PBE gives a freestanding sheet of lanthanum diiodide (remark: without LO-TO splitting) a highest-frequency Γ mode without LO–TO splitting of 134 1/cm.
revPBE predicts that CCrHf (No. 156) has a mean atomic volume of 13.3 Å³/atom.
PBEsol gives Al₂InN₄Sc (No. 6) (in the InGaAl₂N₄ lattice) an electron effective mass m* of 0.27 m_0.
PET-MAD-S 1.6 (machine-learned potential) gives Ru₂Ta (No. 227) a mean atomic volume of 15.3 Å³/atom.
RPBE gives rutile tungsten dioxide a mean atomic volume of 11.4 Å³/atom. Experiment gives WO2 (P21/c) a volume of 11.09 Å³/atom (diffraction).
PBEsol gives CdLa₂O₆Si (No. 123) (in the La₂NiSiO₆ lattice) an average nearest-neighbor distance of 1.960 Å and an average Cd-site bond length (4 nearest neighbors) of 1.868 Å.
r2SCAN predicts that AlAg (R-3m) has a N(E) within ~0.2 eV of EF of 0.302 states/eV per atom and an average electron speed at the Fermi level of 10.21 10⁵ m/s.
CHGNet 0.3.0 (machine-learned potential) gives BiGa₂InO₆ (No. 146) (applied [11̄00]–[0001] shear of +3.6%) an energy relative to the unstrained structure of 2.063 meV/atom and a τ of 1.458 GPa.
SevenNet-l3i5 (machine-learned potential) gives Bi₂FeO₆Ru (No. 146) a bulk modulus K of 105 GPa.
PBE0@PBE predicts that GeN₂Sn (No. 46) (biaxial ε∥ = +0.5%, (001) plane) (remark: doubtful: the step to a band edge, which was taken from another method's bands, may not hold here) has a computed band-gap energy of 2.02 eV.
LDA predicts that Ba₂BiSbZn (No. 46) (biaxial ε∥ = +2.4%, (100) plane) has an electron effective mass m* of 0.70 m_0.
HSE06@PBE predicts that Al₂GaIn₃N₆ (No. 156) (P3m1 site ordering, fraction of unlike pairs = 25%) has a computed band-gap energy of 1.51 eV.